Computed values

Compound  Space group  System  Method  E_form [eV/atom]  experimental value
Ru3SnB  #221  -  PBE  0.0  -
CsAg2InSb2  P-3m1  -  r2SCAN+rVV10  -0.1  -
DyRh3PdPb  #160  -  r²SCAN  -0.5  -
In2ZrBr6  #225  -  rev-vdW-DF2  -1.1  -
CsNb3O6  #189  -  r²SCAN  -2.6  -
Bi2O2(SeO3)  Aem2  -  r²SCAN  -1.2  -
holmium(III) sulfide (Ho2S3)  #12  -  r2SCAN+rVV10  -2.4  -
SrMn6O12F  #1  -  r²SCAN  -2.2  -
LiZr2Tc  #225  -  r²SCAN  -0.2  -
sodium tantalate (NaTaO3)  #148  nonmagnetic calculation  r²SCAN  -2.9  NaTaO3 (orthorhombic perovskite, Pnma): formation enthalpy -1378 kJ/mol (powder, 298 K, oxide melt solution calorimetry with thermochemical cycle)
Ca3Cu2O4Br2  #139  -  PBE  -1.9  -
Rb2KAu7  #65  -  r²SCAN  -0.3  -
LiOH·3H2O  #173  -  r2SCAN+D4  -1.2  -
YFe(BO3)2  #155  -  r2SCAN+U  -2.8  -
LuSiH4Cl3  R-3  -  r2SCAN+rVV10  -1.2  -
GdPt3  #194  -  r²SCAN  -0.9  -
YNi12Si6  #166  -  PBE  -0.5  -
CrZr2NbN4  #123  -  r²SCAN  -1.4  -
NaCd2ScTe4  #164  -  r²SCAN  -0.9  -
CsMnO3  Pbcm  -  r²SCAN  -1.8  -
NiMn(BO3)2  R-3  -  r²SCAN  -2.1  -
PdSeS  Pca21  -  r²SCAN  -0.3  -
Cs4EuBeTe4  #23  -  PBE  -1.0  -
LiTiTe2  #164  -  r2SCAN+D4  -1.0  -